Computed values

Q: What does DFT (r2SCAN) give for TaNO (C2/m)?
A: The calculated min. direct gap is 2.854 eV.
When it is measured, the smallest direct gap is 2.59 eV (powder, optical).

Q: What does hybrid DFT (HSE06) give for HgSbO₂I (P2₁/m) (remark: doubtful: it relaxed to a cell whose proportions differ from the given one's by over 8%)?
A: The calculated min. direct gap is 2.759 eV, the directionally averaged hole effective mass (harmonic mean) is 1.037 m₀, the VRH shear modulus G is 8.35 GPa, the VRH Young's modulus is 20.15 GPa, the Poisson's ratio νH in the Hill approximation is 0.207 and the isotropic aggregate VP is 1.911 km/s.

Task: estimate the hybrid DFT (HSE06) result for KCl₂ (I4/mmm).
Answer: calculated min. direct gap 3.766 eV

Q: What does DFT-PBEsol give for BeZnGe₂As₄ (I4̄)?
A: The calculated min. direct gap is 0.760 eV.

Task: estimate the DD-r²SCANH result for CaBeSbH (P3m1).
Answer: calculated min. direct gap 2.499 eV

Task: estimate the revM06 result for ordered Mg₀.₄Zn₀.₆Te (R3m).
Answer: calculated min. direct gap 3.878 eV

Q: What does DFT-PBEsol give for BeNaAgSiSe₄ (I4̄) (uniaxial [110] strain of -1.6%)?
A: The calculated min. direct gap is 1.575 eV.

Task: estimate the GLLB-SC result for Ga₂AlAs₃ (P3m1) ((0001) plane strained biaxially by +1.2%).
Answer: calculated min. direct gap 1.021 eV

Task: estimate the hybrid DFT (HSE06) result for AlB4N5 (Imm2) (at 12 GPa).
Answer: calculated min. direct gap 4.713 eV

Q: What does hybrid DFT (HSE06) give for BaPbF₆ (R3̄) (shear strain of +6.75% between the [11̄00] and [0001] directions)?
A: The calculated min. direct gap is 5.481 eV.

Task: estimate the hybrid DFT (HSE06) result for LiAgIn2S4 (I-4).
Answer: calculated min. direct gap 2.373 eV

Task: estimate the hybrid DFT (HSE06) result for As4SeS (P-1).
Answer: calculated min. direct gap 0.625 eV